First-principles data

## Mg4PdGa2 (Cmmm)
Meep, on r2SCAN results
wire-grid polarisation extinction ratio for 365 nm light: 24.4 dB
wire grid polarizer transmission (365 nm): 69 %

## AsNiZr₂ (No. 11)
r2SCAN+rVV10 results
formation enthalpy: -0.95 eV/atom

## GdZnAsO (P4/nmm)
r2SCAN results
magnetic moment per atom: 0.00 μ_B/atom

## F₅KZr (No. 14)
PBE0 results
formation enthalpy: -3.70 eV/atom

## La₃PtSi₂ (No. 62)
PBEsol results
magnetic moment per atom: 0.00 μ_B/atom

## Ba₂CoO₆W (No. 225)
r2SCAN results
saturation magnetization: 0.00 T
energy advantage of parallel spin alignment over the best alternative arrangement: -12 meV per magnetic atom
observed: saturation moment per atom 0.21 μB (in a saturating field, 1.6 K, pulsed-field magnetization)

## Bi₅Cu₄S₁₀ (No. 12)
PBEsol results
magnetic moment per atom: 0.00 μ_B/atom

## GeIn₂S (No. 122)
TASK results
calculated offset of the lowest direct gap above the band gap from the TASK meta-GGA: 0.00 eV

## Co3Ir (Pm-3m)
r2SCAN results
mass per unit volume: 12.71 g/cm3
energy relative to competing phases: 18 meV/atom
cohesive energy of the solid: 5.31 eV/atom
density of states at the Fermi energy: 0.80 per eV per atom

## Bi-V
r2SCAN+rVV10 results
B0: 59 GPa
observed: Bi (R-3m): bulk modulus 31 GPa (polycrystal)

## Mg3ZnTe4 (I-42m)
r2SCAN results
static εr: 8.0

## CaPt₂Y₃ (No. 26)
r2SCAN+rVV10 results
mean atomic volume: 25.1 Å³/atom

## 1T-FeCl2 (P-3m1), (11-21) surface
r2SCAN+rVV10 results
γ_surf: 0.33 J m-2

## WC-type NV(112̄2) slab (No. 187)
r2SCAN results
γ_surf: 3.36 J m-2

## Be₂Dy₃Ni₇ (No. 166)
r2SCAN results
shear modulus μ: 64 GPa
Young's modulus E: 167 GPa

## ordered ZnSe₀.₅S₀.₅ (No. 115)
r2SCAN+rVV10 results
interband spacing to the next-higher band at the electron band edge: 1.25 eV
minimum splitting between the top two valence bands near the VBM: 0.00 eV
mh* along the lightest direction: 0.62 m0
hole effective mass in the heaviest direction: 0.72 m0
energy separation between the VBM and the opposite-spin valence band edge: 0.00 eV
separation ΔE between the top valence band and the next lower band at the hole band edge: 0.00 eV